DFT results

Formula & Symmetry & System & Theory & Calculated smallest direct gap [eV] & measured \\
\hline
GeBi₂Te₄ & - & sheet, +1.6% uniaxial strain in its plane, at right angles to a shortest lattice vector, other dimensions held & HSE06@PBE & 1.458 & - \\
Sr₄ZrTi₃O₁₂ & Pmmm & -0.5% biaxial strain in the (010) plane & DFT (PBE) & 2.126 & - \\
Ge₂SbS₂I₃ & Cmcm & - & rev-vdW-DF2 & 0.744 & - \\
Pb₃ZrHf₂O₉ & P4/mmm & - & HSE06@PBE & 3.501 & - \\
Hf3S5Se & - & sheet, +1.5% biaxial strain in its plane & rev-vdW-DF2 & 1.796 & - \\
ordered Zr₀.₅Ti₀.₅O₂ & I-4m2 & +1.6% biaxial strain in the (001) plane, other dimensions held & r2SCAN meta-GGA & 2.756 & unstrained Zr0.5Ti0.5O2 (alloy, Pbcn): band gap = 3.65 eV (diffuse reflectance at room temperature) \\
HfZrO4 & P-4m2 & +2.4% uniaxial strain along [001] & HSE06@PBE & 6.452 & - \\
MgZnSe2 & P-4m2 & -0.5% biaxial strain in the (100) plane & HSE06@PBE & 2.653 & - \\
Ge₂ZrSnO₆ & Amm2 & - & HSE06@PBE & 2.779 & - \\
BaSrZr₂O₆ & Pm & - & DFT (PBE) & 3.329 & - \\
SrFCl & P4/nmm & on the lattice of SrFBr & WC & 5.133 & - \\
BiSBr & Pnma & on the lattice of BiSCl & PBE0@PBE & 3.375 & BiSBr (Pnma): smallest direct gap = 2.03 eV (film, photothermal deflection spectroscopy) \\
P-Cu₂WS₄ & - & -1.5% biaxial strain in the (001) plane & PBE0 & 3.304 & - \\
Mg4SSe3 & Pm & - & HSE06@PBE & 3.729 & - \\
Ba₂ZrSnO₆ & Fm-3m & at 6 GPa & revTPSS & 4.788 & BaZr0.5Sn0.5O3 (alloy, Pm-3m) at ambient pressure: band gap = 4.2 eV (UV-vis diffuse reflectance at room temperature) \\
MgPb₃Zn₂Te₆ & P3m1 & - & HSEsol & 1.188 & - \\
AlBN₂ & P3m1 & +2% biaxial strain in the (0001) plane & HSE06@PBE & 6.202 & - \\
cubic AlLaO3 & Pm-3m & +1% uniaxial strain along [110] & PBE0@PBE & 5.912 & unstrained AlLaO3 (perovskite, R-3c): band gap = 5.6 eV \\
HfZrS4 & - & sheet & DFT-LDA & 0.989 & - \\
KLaTi₂O₆ & Pmm2 & - & HSE06 hybrid DFT & 3.527 & - \\
Li2ClF & P4/mmm & +3% uniaxial strain along [100], other dimensions held & GW (G0W0@PBE) & 9.566 & - \\
SrMnSbF & P4/nmm & - & RPBE & 0.610 & - \\
ordered W₀.₅Mo₀.₅Se₂ & Pmmn & +1% uniaxial strain along [010], other dimensions held & DFT-LDA & 1.046 & unstrained W0.5Mo0.5Se2 (alloy, P63/mmc): smallest direct gap = 1.56 eV (optical absorption at room temperature) \\
MgH₄ZnO₄ & P2/m & +1.2% biaxial strain in the (100) plane & revPBE+D3(BJ) & 3.356 & - \\